{"formula": "In₄PAsSb₂", "sg": "Fmm2", "xc": "r2SCAN", "lattice constant a [Å]": 8.879, "lattice constant b [Å]": 8.885, "lattice constant c [Å]": 12.58, "density [g/cm³]": 5.411, "mean distance to the nearest neighbour [Å]": 2.664}
{"formula": "CaGe4O9", "sg": "C2", "case": "+1% biaxial strain in the (010) plane, other dimensions held", "xc": "HSE06", "computed smallest direct gap [eV]": 4.985}
{"formula": "Ti3Ni13", "sg": "P-6m2", "xc": "MACE-MPA-0 (machine-learned potential)", "lowest optical phonon at the zone centre (negative if imaginary) [cm⁻¹]": 99.23}
{"formula": "Gd2S3-type Y2O3", "sg": "Pnma", "xc": "TPSS", "computed smallest direct gap [eV]": 2.835, "lab value": "Y2O3 (Ia-3): band gap = 5.6 eV (approximate)"}
{"formula": "LiCa₂AgP₂", "sg": "P6̄m2", "xc": "SOGGA11", "bulk modulus [GPa]": 51}
{"formula": "fergusonite DyNbO₄", "xc": "SCAN+rVV10", "net magnetic moment [μB per atom]": 0.83}
{"formula": "CaFeSi₂", "sg": "Cmcm", "case": "at p = 2.5 GPa", "xc": "PBEsol", "density of states within about 0.2 eV of the Fermi level [states/eV per atom]": 0.737, "largest spin moment on one atom [μB]": 0.554}
{"formula": "Co₅Ge₃", "sg": "Cmmm", "case": "-1.2% biaxial strain parallel to (010)", "xc": "GAM", "net magnetic moment [μB per atom]": 0.17}
{"formula": "TiCo5Al4", "sg": "P4/mmm", "xc": "PET-OMat-S (machine-learned potential)", "formation energy [eV per atom]": -0.57}
{"formula": "Ag₂CuAl₂", "sg": "I4/mmm", "xc": "LDA", "computed band gap [eV]": 0.00}
{"formula": "stannite Cu₂ZnGeSe₄", "case": "+1% biaxial strain parallel to (100)", "xc": "r2SCAN", "lattice constant c [Å]": 11.30, "density [g/cm³]": 5.497, "mean distance to the nearest neighbour [Å]": 2.412, "shortest distance from Zn to its first shell of neighbours [Å]": 2.482, "longest distance from Zn to its first shell of neighbours [Å]": 2.482, "strain normal to the (100) plane [%]": -1.191, "lab value": "unstrained Cu2ZnGeSe4 (I-42m): c = 11.04 Å (reported as stannite, Cu/Zn disorder likely, X-ray diffraction); unstrained Cu2ZnGeSe4 (stannite, I-42m): density = 5.48 g/cm³ (pycnometry)"}
{"formula": "rutile VO₂", "sg": "P4₂/mnm", "case": "+−+− spin arrangement", "xc": "PBEsol", "remark": "doubtful", "largest spin moment on one atom [μB]": 0.001}
{"formula": "Hf₄ZrS₁₀", "sg": "C2/m", "case": "shear strain of +4.5% between the [010] and [001] directions", "xc": "GW (G0W0@PBEsol)", "computed smallest direct gap [eV]": 1.802}
{"formula": "PbCdSe₂", "sg": "P3m1", "case": "at p = 6 GPa", "xc": "r2SCAN", "hole mass (harmonic mean over directions) [m_e]": 0.758}
{"formula": "rhombohedral Cr₂Se₃", "case": "ε_biax = -3% in the (0001) plane, all other strains zero", "xc": "r2SCAN", "net magnetic moment [μB per atom]": 1.20}
{"formula": "Ga3Al5PAs7", "sg": "Pm", "xc": "PBEsol", "formation energy [eV per atom]": -0.40}
{"formula": "Pt2SiSn", "sg": "Fdd2", "xc": "optB88-vdW", "density of states within about 0.4 eV of the Fermi level [states/eV per atom]": 0.396}
{"formula": "La₄LuZr₃Bi₂Sb₂", "sg": "C2", "xc": "r2SCAN", "density of states within about 0.4 eV of the Fermi level [states/eV per atom]": 1.197}
{"formula": "Hf3VS8", "sg": "R-3m", "xc": "TASK", "net magnetic moment [μB per atom]": 0.08}
{"formula": "V₇Pd", "sg": "I4/mmm", "xc": "r2SCAN", "volume [Å³ per atom]": 13.4}
{"formula": "LaBi2O4Cl", "sg": "P4/mmm", "case": "+1% biaxial strain in the (001) plane", "xc": "TASK", "computed smallest direct gap [eV]": 2.646, "lab value": "unstrained LaBi2O4Cl (P21/c): band gap = 2.79 eV (powder, optical absorption edge)"}
{"formula": "FeCuAs₂O₆", "sg": "R3", "xc": "PET-OMat-S (machine-learned potential)", "lowest optical phonon at the zone centre (negative if imaginary) [cm⁻¹]": 52.34}
{"formula": "BaMg2Si2O7", "sg": "C2/c", "case": "-2% uniaxial strain along [100]", "xc": "rigid-ion Morse (force field)", "volume [Å³ per atom]": 13.2, "lab value": "unstrained BaMg2Si2O7 (C2/c): volume = 13.19 Å³/atom (diffraction)"}
{"formula": "LiCa2AgCl6", "sg": "R3", "case": "at 1 GPa", "xc": "N12", "onset of strong absorption (10 per μm) [eV]": 5.311, "reflectance at 589 nm [%]": 8.979, "refractive index at 589 nm": 1.856, "extinction coefficient at 589 nm": 0.000, "refractive index at 193 nm": 2.460, "extinction coefficient at 193 nm": 0.541}